LiCd2Br2Cl3 (space group P3m1) by r2SCAN+D4 → atomic volume 26 Å³/atom
SnGeO3 (space group C2/m) by r²SCAN → atomic volume 16 Å³/atom
Cs2NaSbF6 (space group Fm-3m) by r2SCAN+rVV10 → atomic volume 18 Å³/atom
ZrNiSr2O6 (space group I4/m) by r²SCAN → atomic volume 12 Å³/atom
IrSeBr (space group Pmmn) by r2SCAN+rVV10 → atomic volume 23 Å³/atom
InKS2 (space group R-3m) by r2SCAN+rVV10 → atomic volume 24 Å³/atom [measured: InKS2 (C2/c): volume = 27.91 Å³/atom (diffraction)]
Ga5PdCa3 (space group P-62m) by r²SCAN → atomic volume 21 Å³/atom
AlNiZr (space group P-62m) by GGA-PBEsol → atomic volume 16 Å³/atom
CoNaK2F6 (space group Fm-3m) by r2SCAN+rVV10 → atomic volume 13 Å³/atom
CuI (copper(I) iodide) (space group Fm-3m) by r²SCAN → atomic volume 23 Å³/atom [measured: CuI (F-43m): volume = 29.08 Å³/atom (diffraction)]
Ba2K4As2O (space group I4/mmm) by r2SCAN+rVV10 → atomic volume 29 Å³/atom
La2ReO5 (space group I4/m) by r²SCAN → atomic volume 15 Å³/atom
VMnO3-I by r2SCAN+U → atomic volume 11 Å³/atom
Bi2PdLa (space group P4/nmm) by r²SCAN → atomic volume 28 Å³/atom
TaNbS6 (space group P-1) by r2SCAN+rVV10 → atomic volume 19 Å³/atom
Y5Se4 (space group I4/m) by GGA-PBEsol → atomic volume 25 Å³/atom
NdNi4In (space group F-43m) by r²SCAN → atomic volume 15 Å³/atom
PbSr2BaSe4 (space group Pmmm) by r2SCAN+rVV10 → atomic volume 32 Å³/atom
ScOF (space group Pmmn) by r2SCAN+D4 → atomic volume 12 Å³/atom [measured: ScOF (P21/c): volume = 11.46 Å³/atom (diffraction)]
K34Cd5SiO24 (space group P31m) by r²SCAN → atomic volume 20 Å³/atom
rutile MnF2 (space group P42/mnm) by HSE → atomic volume 13 Å³/atom [measured: volume = 13.11 Å³/atom (diffraction)]
Ta3Sb5O16 (space group P1) by r²SCAN → atomic volume 14 Å³/atom
PdMg2Li (space group Fm-3m) by r²SCAN → atomic volume 17 Å³/atom
K3TbF6 (space group R3) by r²SCAN → atomic volume 19 Å³/atom
AuCaSCl (space group Cmme) by r2SCAN+rVV10 → atomic volume 22 Å³/atom
URuGa2 (space group Cmcm) by r²SCAN → atomic volume 18 Å³/atom
Na2PtS2 (space group C2/m) by r2SCAN+rVV10 → atomic volume 20 Å³/atom
IrLuGe2 (space group Cmcm) by r²SCAN → atomic volume 19 Å³/atom
Na3TbB2O6 (space group P212121) by r²SCAN → atomic volume 12 Å³/atom
RhScTe (space group F-43m) by r2SCAN+rVV10 → atomic volume 20 Å³/atom
SbAs3Te6 (space group P3m1) by optB86b-vdW → atomic volume 30 Å³/atom
BiZnNa (space group P4/nmm) by r²SCAN → atomic volume 26 Å³/atom